{"formula": "Ti2ScN3", "sg": "I4/mmm, No. 139", "xc": "DFT-r2SCAN", "formation energy [eV per atom]": -2.00}
{"formula": "NiThSi", "sg": "P6_3/mmc, No. 194", "xc": "DFT-r2SCAN", "formation energy [eV per atom]": -0.82}
{"formula": "lithium boron nitride", "sg": "C2/m, No. 12", "lab value": "Li3BN2 (phase not stated): formation enthalpy = -534.5 kJ/mol (298 K, oxide melt solution calorimetry)", "xc": "DFT (LDA)", "formation energy [eV per atom]": -1.01}
{"formula": "VHgAsO6", "sg": "P3, No. 143", "case": "no spin", "xc": "r2SCAN+rVV10", "formation energy [eV per atom]": -1.59}
{"formula": "Ga3Al7", "sg": "I-4m2", "xc": "DFT-r2SCAN", "formation energy [eV per atom]": 0.04}
{"formula": "SnCu4Zr", "sg": "F-43m, No. 216", "xc": "DFT-r2SCAN", "formation energy [eV per atom]": -0.06}
{"formula": "TlCuBe2Te4", "sg": "I-42m", "xc": "DFT-r2SCAN", "formation energy [eV per atom]": -0.27}
{"formula": "Zr2NS", "sg": "P6_3/mmc, No. 194", "xc": "DFT-r2SCAN", "formation energy [eV per atom]": -1.82}
{"formula": "Be6CH4Cl12", "sg": "I-43m, No. 217", "xc": "r2SCAN+D3", "formation energy [eV per atom]": -1.35}
{"formula": "BiRuZr", "sg": "F-43m, No. 216", "xc": "r2SCAN+rVV10", "formation energy [eV per atom]": -0.35}
{"formula": "AlGa5Mg2Li2", "sg": "R3m, No. 160", "xc": "DFT-r2SCAN", "formation energy [eV per atom]": -0.22}
{"formula": "Ni2Zr3Lu", "sg": "Cmmm, No. 65", "xc": "DFT-r2SCAN", "formation energy [eV per atom]": -0.26}
{"formula": "Th4Re3Tc3Al2", "sg": "P-6m2", "xc": "DFT-r2SCAN", "formation energy [eV per atom]": -0.25}
{"formula": "Sc2In4O9", "sg": "P-3c1", "xc": "DFT-r2SCAN", "formation energy [eV per atom]": -2.49}
{"formula": "CuAg3Br4", "sg": "Pm-3m, No. 221", "xc": "r2SCAN+rVV10", "formation energy [eV per atom]": -0.34}
{"formula": "Sr3In2Ge", "sg": "Cmcm", "xc": "r2SCAN+rVV10", "formation energy [eV per atom]": -0.62}
{"formula": "Li4Ti11B6O12", "sg": "P21/m", "xc": "DFT-r2SCAN", "formation energy [eV per atom]": -2.35}
{"formula": "Zr3ON2", "sg": "P-3m1, No. 164", "xc": "DFT-r2SCAN", "formation energy [eV per atom]": -2.14}
{"formula": "RhPdAl2", "sg": "Fm-3m", "xc": "DFT-r2SCAN", "formation energy [eV per atom]": -0.97}
{"formula": "IrMg2H4", "sg": "Imm2, No. 44", "xc": "DFT-r2SCAN", "formation energy [eV per atom]": -0.33}
{"formula": "C15 Ir2Th", "lab value": "formation enthalpy = -234 kJ/mol (give or take 0.035, by high-temperature direct synthesis calorimetry)", "xc": "DFT-r2SCAN", "formation energy [eV per atom]": -0.86}
{"formula": "HgCuBiS3", "sg": "Pc, No. 7", "xc": "r2SCAN+rVV10", "formation energy [eV per atom]": -0.28}
{"formula": "Nb2BS", "sg": "P6_3/mmc, No. 194", "xc": "DFT-r2SCAN", "formation energy [eV per atom]": -1.02}
{"formula": "Zn(NH3)CN2", "sg": "Pna2_1, No. 33", "xc": "r2SCAN+rVV10", "formation energy [eV per atom]": -0.27}